Sr8Mn3N9 (P21/c): theory against experiment

### Volume
| source | value | notes |
|---|---|---|
| r2SCAN | 18.14 Å³/atom | calculated |
| expt. | 18.43 Å³/atom | 293 K, diffraction |